First-principles data

8H-silicon carbide (No. 186) / CHGNet 0.3.0 (machine-learned potential) / mean atomic volume: 10.5 Å³ per atom [measured: volume 10.34 Å³/atom (8-layer polytype, diffraction)]
ordered Cd0.75Zn0.25S (No. 166), under 12 GPa pressure / B1WC / lowest photon energy hν with α ≥ 10 μm⁻¹: 3.822 eV / reflectance at 589 nm: 23.73 % / 589 nm refractive index: 2.899 / extinction coefficient k at 589 nm: 0.008 / 193 nm refractive index: 2.007 / extinction coefficient k at 193 nm: 2.590
Zn3PdGa3Sn2 (No. 189) / DFT-PBEsol (remark: doubtful) / electronic DOS in a window of about ±0.2 eV centered on the Fermi energy: 0.376 states/eV per atom
GeSb4Se7 (No. 164), uniaxially strained by +1.5% along [1-100] / r2SCAN+rVV10 / computed VBM–CBM gap: 0.18 eV
CaCrMoO6 (No. 8) / DFT-r2SCAN / electronic DOS in a window of about ±0.2 eV centered on the Fermi energy: 0.340 states/eV per atom / spin polarization near EF: 100 % / largest local spin magnetic moment μ_spin: 1.663 μ_B
ordered Si0.75Ge0.25O2 (No. 121) / HSE06+D3(BJ) / computed VBM–CBM gap: 5.88 eV
Nb5WCo4 (P4/mmm), -0.75% uniaxial strain along [001] / PET-OMat-S (machine-learned potential) (remark: doubtful: it relaxed to a cell whose proportions differ from the given one's by over 8%) / mean atomic volume: 15.3 Å³ per atom
MgGeIn2O5 (P3m1) / DFT (LDA) / computed minimum direct band gap: 1.153 eV